Simulation summary

With DFT (PBEsol), we obtain for lead(II) zirconate in Pm3̄m (on the lattice of PbTiO3) a calculated smallest valence-to-conduction band gap at the same k-point of 2.293 eV.

With HSE06 hybrid DFT, we obtain for AgBiCr₂O₈ in I4̄ (+1.8% shear strain between [100] and [001]) a calculated smallest valence-to-conduction band gap at the same k-point of 2.276 eV.

With HSE06@PBE, we obtain for ZnIn2O4 in Pnma (+2.4% uniaxial strain along [100]) a calculated smallest valence-to-conduction band gap at the same k-point of 2.052 eV.

Calculations on In₃GaP₃Sb in Pmm2 with HSE06 hybrid DFT yield a calculated smallest valence-to-conduction band gap at the same k-point of 0.614 eV.

With HSE06@PBE, we obtain for ordered In₀.₅Ga₀.₅Se in P3m1 (+1.5% uniaxial strain along [11-20]) a calculated smallest valence-to-conduction band gap at the same k-point of 0.847 eV.

Calculations on elpasolite Cs2LiLaCl6 in Fm-3m with PBE0@PBE yield a calculated smallest valence-to-conduction band gap at the same k-point of 7.333 eV.

With PBE0, we obtain for Ga₄N₃P in P4̄3m a calculated smallest valence-to-conduction band gap at the same k-point of 1.389 eV.

With PBE+D3(BJ), we obtain for ordered Ge₀.₅Si₀.₅O₂ in P2₁ (at 12 GPa) a calculated smallest valence-to-conduction band gap at the same k-point of 4.075 eV.

Calculations on ZrSnSe₄ in P3̄m1 with LAK yield a calculated smallest valence-to-conduction band gap at the same k-point of 1.509 eV.

Calculations on Sn₃Si₂GeO₁₂ in P2 (at 10 GPa) with HSE06@PBE yield a calculated smallest valence-to-conduction band gap at the same k-point of 3.715 eV.

With PBE0@PBE, we obtain for CaBaZr₂O₆ in P4/mmm a calculated smallest valence-to-conduction band gap at the same k-point of 6.156 eV.

With HSE06@PBE, we obtain for ordered Ga₀.₅Al₀.₅N in P3m1 (-0.5% biaxial strain in the (0001) plane) a calculated smallest valence-to-conduction band gap at the same k-point of 4.008 eV.

Calculations on HfZrTi₂O₈ in P422 (-1.5% uniaxial strain along [110]) with HSE06 hybrid DFT yield a calculated smallest valence-to-conduction band gap at the same k-point of 4.619 eV.

When unstrained ScPb2NbO6 (alloy, Pm-3m) is measured, the band gap is 3.2 eV (optical absorption edge). Calculations on ScPb₂NbO₆ in Amm2 (+2% biaxial strain in the (001) plane, other dimensions held) with WC yield a calculated smallest valence-to-conduction band gap at the same k-point of 2.738 eV.

Calculations on BiNbBr₈ in C2/m (+1.5% biaxial strain in the (001) plane) with PBE+D3(BJ) yield a calculated smallest valence-to-conduction band gap at the same k-point of 0.357 eV.

Calculations on ZrGeSi₄N₈ in Pm with DFT (PBE) yield a calculated smallest valence-to-conduction band gap at the same k-point of 2.610 eV.

In the lab, B (amorphous) shows a smallest direct gap of 1.38 eV (film, from spectral dependence of imaginary permittivity, optical constants). With HSE06 hybrid DFT, we obtain for α-elemental boron in R3̄m (-2.4% biaxial strain in the (10-10) plane, other dimensions held) a calculated smallest valence-to-conduction band gap at the same k-point of 2.273 eV.

With HSE06@PBE, we obtain for YAlSe₃ in R3̄c a calculated smallest valence-to-conduction band gap at the same k-point of 1.546 eV.

With DFT-LDA, we obtain for ZnGa₂S₂Se₂ in Cmm2 a calculated smallest valence-to-conduction band gap at the same k-point of 1.339 eV.

With r2SCAN meta-GGA, we obtain for K₂PbSnF₆ in P4/mmm a calculated smallest valence-to-conduction band gap at the same k-point of 2.383 eV.

Experiment gives ZnS (P63mc) a band gap of 3.85 eV (4H). Calculations on 4H-ZnS in P63mc (started as P63mc) with HSEsol yield a calculated smallest valence-to-conduction band gap at the same k-point of 3.387 eV.

With DFT (PBE), we obtain for antifluorite dilithium oxide (at 4.5 GPa) a calculated smallest valence-to-conduction band gap at the same k-point of 5.359 eV.

When MgSiO3 (enstatite, Pbca) is measured, the band gap is 8.8 eV (300 K, normal-incidence specular reflectance). With DFT (PBE), we obtain for high-temperature clinoenstatite (magnesium metasilicate) in C2/c a calculated smallest valence-to-conduction band gap at the same k-point of 4.720 eV.

With HSE06@PBE, we obtain for calcite-type indium(III) borate in R3̄c (-1% biaxial strain in the (0001) plane) a calculated smallest valence-to-conduction band gap at the same k-point of 5.256 eV.

Experimentally, unstrained AlN (P63mc) has a band gap of 6.1 eV (direct). Calculations on wurtzite AlN in P63mc (+1.5% biaxial strain in the (0001) plane, other dimensions held) with HSE06@PBE yield a calculated smallest valence-to-conduction band gap at the same k-point of 5.237 eV.

Calculations on ordered RbBr₀.₅I₀.₅ in P4/mmm with DFT (PBE) yield a calculated smallest valence-to-conduction band gap at the same k-point of 3.417 eV.

With HSE03, we obtain for BaCaTi₂O₆ in Fm3̄m a calculated smallest valence-to-conduction band gap at the same k-point of 2.986 eV.

Calculations on GeZr₄O₁₀ in I4/mmm (at 4 GPa) with WC yield a calculated smallest valence-to-conduction band gap at the same k-point of 0.559 eV.

As measured, unstrained Sn3N4 (Fd-3m) has a band gap of 1.6 eV (powder, soft X-ray absorption and emission spectroscopy). With r2SCAN meta-GGA, we obtain for β-tritin tetranitride (-3% biaxial strain in the (0001) plane, other dimensions held) a calculated smallest valence-to-conduction band gap at the same k-point of 0.880 eV.

With HSE06@PBE, we obtain for ordered WS₁.₅Se₀.₅ in P3̄m1 a calculated smallest valence-to-conduction band gap at the same k-point of 2.194 eV.

Calculations on an isolated sheet of ordered Cd₀.₅Zn₀.₅Cl₂ (+3% biaxial strain in its plane) with DFT-LDA yield a calculated smallest valence-to-conduction band gap at the same k-point of 3.616 eV.

Calculations on Mn2P2S3Se3 in R3 (+0.5% biaxial strain in the (0001) plane) with r2SCAN+rVV10 yield a calculated smallest valence-to-conduction band gap at the same k-point of 1.762 eV.